{"formula": "ordered Ta₀.₅Nb₀.₅N", "sg": "P-62m, No. 189", "xc": "PET-MAD-S 1.6 (machine-learned potential)", "ΔHf [eV per atom]": -1.37}
{"formula": "ScIn₃C₃", "sg": "P-6m2, No. 187", "xc": "GGA-PBEsol", "ΔHf [eV per atom]": 0.97}
{"formula": "ZrSi3C4", "sg": "P3m1", "xc": "PET-OMAD-S (machine-learned potential)", "ΔHf [eV per atom]": -0.11}
{"formula": "W2Si3C5", "sg": "I-4m2", "xc": "r²SCAN+rVV10", "remark": "doubtful: it includes the strain energy of another functional's geometry", "ΔHf [eV per atom]": 0.14}
{"formula": "β-Si3N4", "sg": "P63/m", "xc": "GGA-PBEsol", "ΔHf [eV per atom]": -1.39, "measured": "formation enthalpy -828 kJ/mol (powder, 298.15 K, fluorine combustion calorimetry)"}
{"formula": "In₄GaAl₂P₇", "sg": "R3m, No. 160", "xc": "PBE+D2", "remark": "doubtful: it includes the strain energy of another functional's geometry", "ΔHf [eV per atom]": -0.22}
{"formula": "Zr₃GeO₈", "sg": "P2/m, No. 10", "xc": "MACE-MPA-0 (machine-learned potential)", "ΔHf [eV per atom]": -3.01}
{"formula": "AlAgCu", "sg": "Imma", "xc": "PET-MAD-S 1.6 (machine-learned potential)", "ΔHf [eV per atom]": 0.14}